Computed values

A sheet of Pd2SeS3 (space group Pc) (1 layer) was studied in r²SCAN (remark: doubtful: it includes the strain energy of another functional's geometry), where its formation energy per atom equals -0.32 eV/atom. Within HSE, Sc9Bi3CN2 (space group P-3m1, #164) is found to have a formation energy per atom of -0.96 eV/atom. Within BLYP, Fe2Ni (space group Pnma, #62) (remark: doubtful: it includes the strain energy of another functional's geometry) is found to have a formation energy per atom of 0.00 eV/atom. Mg2CdZn2Se5 (space group R3m) was studied in SevenNet-0 (machine-learned potential), where its formation energy per atom equals -0.90 eV/atom. Within LDA, MgPbSSe (space group P-6m2, #187) (remark: doubtful: it includes the strain energy of another functional's geometry) is found to have a formation energy per atom of -0.98 eV/atom. Within r²SCAN+D3(BJ), Ti3RhZn2 (space group P4mm, #99) is found to have a formation energy per atom of -0.42 eV/atom. Within HSE, InAl2Ga2Sb5 (space group Imm2) (remark: doubtful: it includes the strain energy of another functional's geometry) is found to have a formation energy per atom of -0.25 eV/atom. Within SCAN+rVV10, CeTi2O6 (space group P-31m) (remark: doubtful: it includes the strain energy of another functional's geometry) is found to have a formation energy per atom of -3.56 eV/atom. Measurements on CeTi2O6 (C2/m) find a formation enthalpy of -2949 kJ/mol (298 K, oxide melt drop solution calorimetry). Within PET-OMat-S (machine-learned potential), RhNi2Te6 (space group P-31m, #162) is found to have a formation energy per atom of -0.30 eV/atom. CaPb3Ge2O8 (space group C2) was studied in HSE, where its formation energy per atom equals -1.67 eV/atom. V5W4Ru (space group P4/mmm) was studied in SevenNet-0 (machine-learned potential), where its formation energy per atom equals -0.24 eV/atom. ZnMoO4 (zinc molybdenum oxide) (space group P2_1/c, #14) was studied in BLYP, where its formation energy per atom equals -2.05 eV/atom. Experiment gives ZnMoO4 (P-1) a formation enthalpy of -1139.7 kJ/mol, or -1.9687 eV/atom.